{"formula": "VP2O7", "sg": "Fdd2", "xc": "PBE", "largest atomic moment [μB]": 0.66, "magnetisation [T]": 0.00, "lead of parallel spins over the best other order [meV per magnetic atom]": -1}
{"formula": "B2 CoAl", "sg": "Pm-3m", "xc": "r²SCAN", "density [g/cm³]": 6.27, "energy above competing phases [meV/atom]": -99, "cohesive energy [eV/atom]": 4.70, "states at Fermi level [per eV per atom]": 0.18, "experiment": "density = 6.14 g/cm³ (B2, from lattice parameters)"}
{"formula": "CsRbTe", "sg": "Pnma", "xc": "r²SCAN", "density [g/cm³]": 3.79, "cohesive energy [eV/atom]": 2.42}
{"formula": "Lu4Pt3Ge2", "sg": "P-62m", "xc": "PBE", "formation energy [eV/atom]": -0.95}
{"formula": "Rb2NaVO4", "sg": "P-42_1m", "xc": "r²SCAN", "density [g/cm³]": 3.33, "energy above competing phases [meV/atom]": 58, "cohesive energy [eV/atom]": 4.64}
{"formula": "ThCoAl", "sg": "C2/m", "xc": "r²SCAN", "bulk modulus [GPa]": 102}
{"formula": "Lu3Au3Sb4", "sg": "I-43d", "xc": "r²SCAN", "volume [Å³/atom]": 23.5}
{"formula": "RbTiBr3", "sg": "P6_3/mmc", "xc": "r²SCAN+rVV10", "density [g/cm³]": 4.15, "energy above competing phases [meV/atom]": -43, "cohesive energy [eV/atom]": 3.69}
{"formula": "Cs2Ce(PO4)2", "sg": "P-3m1", "xc": "r²SCAN", "volume [Å³/atom]": 20.4}
{"formula": "KAuTe", "sg": "Imma", "xc": "r²SCAN", "calculated band gap [eV]": 1.04}
{"formula": "NaMn3O6", "sg": "P1", "xc": "r²SCAN", "volume [Å³/atom]": 11.0}
{"formula": "YCo2B2", "sg": "C2/c", "xc": "PBE", "volume [Å³/atom]": 11.9, "experiment": "YCo2B2 (I4/mmm): volume = 11.84 Å³/atom (diffraction)"}
{"formula": "AuGaCl5", "sg": "C2", "xc": "HSE06", "calculated least direct gap [eV]": 2.28}
{"formula": "Na2TiAs2", "sg": "Ibam", "xc": "PBE", "density [g/cm³]": 3.10, "energy above competing phases [meV/atom]": 72, "cohesive energy [eV/atom]": 3.25}
{"formula": "lithium barium orthophosphate (LiBaPO4)", "sg": "P31c", "xc": "r²SCAN", "electronic permittivity by r2SCAN": 2.69}
{"formula": "hafnium(IV) telluride (HfTe2)", "sg": "P6_3mc", "xc": "r²SCAN+rVV10", "density [g/cm³]": 7.66, "energy above competing phases [meV/atom]": 7, "cohesive energy [eV/atom]": 4.87}
{"formula": "Bi2O2S", "sg": "Pnma", "xc": "r²SCAN, on the structure from r²SCAN+D4", "electronic permittivity in r2SCAN": 9.42}
{"formula": "cesium strontium trifluoride (CsSrF3)", "sg": "Fd-3m", "xc": "r²SCAN", "net magnetic moment [μB/atom]": 0.00}
{"formula": "CrVO4-type GaPO4", "sg": "Cmcm", "xc": "r²SCAN", "calculated band gap [eV]": 4.11, "experiment": "GaPO4 (P3121): band gap = 7.1 eV"}
{"formula": "Mn2NiBe", "sg": "P4mm", "xc": "r²SCAN+rVV10", "volume [Å³/atom]": 11.2}
{"formula": "RbCoO2", "sg": "I-42d", "xc": "r²SCAN+U", "density [g/cm³]": 4.56, "energy above competing phases [meV/atom]": -21, "experiment": "RbCoO2 (orthorhombic, Pbca): density = 4.46 g/cm³ (powder, directly measured, not X-ray density)"}
{"formula": "PdCuSn", "sg": "Pnma", "xc": "r²SCAN", "density [g/cm³]": 9.91, "cohesive energy [eV/atom]": 3.96, "states at Fermi level [per eV per atom]": 0.304}
{"formula": "Sr2Fe4GeP3", "sg": "Amm2", "xc": "r²SCAN", "formation energy [eV/atom]": -0.62}
{"formula": "Cu2Hg(CN)4", "sg": "Pm", "xc": "r²SCAN+rVV10", "formation energy [eV/atom]": 0.49}